{"formula": "CPd24Ti8", "sg": "#139", "case": "non-spin-polarized", "xc": "DFT-r2SCAN", "density [g/cm³]": 10.18, "cohesive energy [eV/atom]": 4.92, "states at Fermi level [per eV per atom]": 0.273}
{"formula": "Bi2OSe2", "sg": "#166", "xc": "HSE06+D3", "calculated least direct gap [eV]": 0.40, "calculated band gap with spin-orbit coupling [eV]": 0.14, "density [g/cm³]": 8.62, "energy above competing phases [meV/atom]": 207}
{"formula": "Al8Mn4Nd", "sg": "#139", "xc": "DFT-r2SCAN", "remark": "4f moments left out", "largest atomic moment [μB]": 2.86, "magnetisation [T]": 0.00, "size of the spin polarisation at Fermi level [%]": 0.00, "lead of parallel spins over the best other order [meV per magnetic atom]": -7}
{"formula": "Ba2Ge2O7Zn", "sg": "#113", "xc": "DFT-HSE06", "formation energy [eV/atom]": -2.3}
{"formula": "Cu2GaSr", "sg": "#166", "xc": "DFT-r2SCAN", "bulk modulus [GPa]": 61}
{"formula": "O40Pd8Se15Si", "sg": "#1", "xc": "HSE06+D3", "net magnetic moment [μB/atom]": 0.0}
{"formula": "pyrochlore scandium disilicate", "case": "Al at the Si position (Al_Si)", "xc": "the study of a defect (r2SCAN, along one configuration coordinate)", "width of the defect's emission band at half its height, at 300 K [eV]": 0.72, "defect's Huang-Rhys factor": 17.2}
{"formula": "AgB16Nb15", "sg": "#35", "xc": "DFT-r2SCAN", "density [g/cm³]": 7.59, "energy above competing phases [meV/atom]": 105, "cohesive energy [eV/atom]": 6.92, "states at Fermi level [per eV per atom]": 0.31}
{"formula": "HfAl4C4", "sg": "P-3m1", "xc": "DFT-r2SCAN", "density [g/cm³]": 5.29, "energy above competing phases [meV/atom]": 12, "cohesive energy [eV/atom]": 6.09, "states at Fermi level [per eV per atom]": 0.12}
{"formula": "AlCu2GaTe4", "sg": "#82", "xc": "DFT-HSE06", "calculated band gap [eV]": 1.6, "experimental value": "AlCu2GaTe4 (alloy, I-42d): band gap = 1.45 eV (nanostructure)"}
{"formula": "AgCuMgSnTe4", "sg": "#82", "xc": "r2SCAN+rVV10", "bulk modulus [GPa]": 46}
{"formula": "CPb2Tb4", "sg": "#139", "case": "C interstitial (C_i)", "xc": "DFT-r2SCAN", "remark": "4f moments left out", "binding energy of one added C atom [eV]": -0.12, "volume that one added C atom takes up [Å³]": 10.9, "change of the cell's net moment with one C atom added [μB]": 0.00}